DFT results

According to r2SCAN+D3(BJ), C2BiO3 (space group C2/m) (-0.8% biaxial strain in the (100) plane) has an E_strain of 0.797 meV per atom and an average in-plane normal stress (+ tensile, − compressive) of -1.179 GPa.
At the r²SCAN level, Pb6S3Se2Te (space group C2/m) (remark: doubtful) shows an average electron effective mass of 0.17 m_e.
According to r2SCAN+D3(BJ), Ga3TeSe2 (space group Cm) (-1% biaxial strain in the (001) plane) has a theoretical minimum direct band gap of 1.198 eV.
At the WC level, Ba2PtAgN (space group P4/mmm) shows a density of states within about 0.2 eV of the Fermi energy of 0.401 states/eV per atom.
According to HSE06, Hf3Si (space group Pm-3m) has a theoretical E_gap of 0.00 eV.
According to r²SCAN, Na3In3Se4S2 (space group C2/m) has an average electron effective mass of 0.17 m_e.
According to PBEsol, TiTa2V3N6 (space group P3m1) (on the lattice of TiTa2Nb3N6) has a theoretical E_gap of 0.00 eV.
At the BLYP level, Ag3Sc2Au2Zn (space group P-4m2) shows a density of states within about 0.2 eV of the Fermi energy of 0.498 states/eV per atom.
According to BEEF-vdW, BaPtSb2 (space group P2/m) has a density of states within about 0.2 eV of the Fermi energy of 0.155 states/eV per atom and a ⟨vF⟩ of 5.607 10⁵ m/s.
According to PBEsol, Bi2O2Te (space group I4/mmm) (+2% uniaxial strain along [001]) (remark: without LO-TO splitting) has a highest optical phonon frequency at Γ of 397 cm^-1.
At the DD-RSH-CAM level, ScGaIn2S6 (space group Pm) shows a theoretical E_gap of 2.88 eV.
According to HSE06, AgCu2AsTe4 (space group I-42m) (-1.6% biaxial strain in the (001) plane) has a V/N of 27.9 Å3/atom.
At the PBEsol level, WIr5 (space group Cmmm) (remark: without LO-TO splitting) shows a highest optical phonon frequency at Γ of 213 cm^-1.
At the PET-MAD-S 1.6 (machine-learned potential) level, NaLi3Sr2S4 (space group Cm) shows a V/N of 21.5 Å3/atom.
According to HSE12, PtRh2Zn (space group Cmmm) has a theoretical E_gap of 0.00 eV.
At the WC level, LuCoZn (space group Imma) (on the lattice of ScCoZn) shows a density of states within about 0.2 eV of the Fermi energy of 0.584 states/eV per atom.
According to HSE06, LaMgZn2Al2 (space group P-3m1) (remark: doubtful: it includes the strain energy of another functional's geometry) has a formation energy of -0.35 eV/atom.
At the vdW-DF3-opt2 level, CaCuTeF (space group P4/nmm) (+1.5% biaxial strain in the (001) plane) shows a V/N of 18.8 Å3/atom.
Measurements on unstrained MoO3 (alpha, orthorhombic layered, Pnma) find a highest zone-centre phonon of 992 cm⁻¹ (300 K, micro-Raman). According to PBEsol, beta′-molybdic anhydride (+1% biaxial strain in the (001) plane) (remark: without LO-TO splitting) has a highest optical phonon frequency at Γ of 1019 cm^-1.
According to r²SCAN, MoAgNi2 (space group I-4m2) has a resistivity ρ at 300 K of 30.3 μΩ cm.
According to HSE06+D3(BJ), V2MoWO10 (space group P-4) (remark: not the ground state) has an arithmetic mean of the Voigt and Reuss shear moduli of 34.21 GPa, a Young's modulus (Voigt–Reuss–Hill average) of 75.09 GPa, a maximum zone-centre phonon frequency ω_max of the modelled cell of 1059 cm^-1, a largest atomic spin magnetic moment of 0.754 Bohr magnetons, a ΔE_mix vs. P4/n VMoO5 and P4/n VWO5 of 0.101 meV per atom and a Poisson's ratio (Voigt–Reuss–Hill average) of 0.097.
According to HSE06, HgInSbSe (space group R3m) (on the lattice of HgInAsSe) has a density of states within about 0.2 eV of the Fermi energy of 0.014 states/eV per atom.
At the PBEsol level, BaTiS3 (barium titanium trisulfide) (space group C2/m) (on the lattice of BaHfS3) shows a wavenumber of the lowest-lying optical phonon at the Brillouin zone centre (negative if imaginary) of -160.7 cm^-1.
According to r2SCAN+rVV10, Ti4Ni4In2SbP (space group I-4) has a formation energy of -0.60 eV/atom.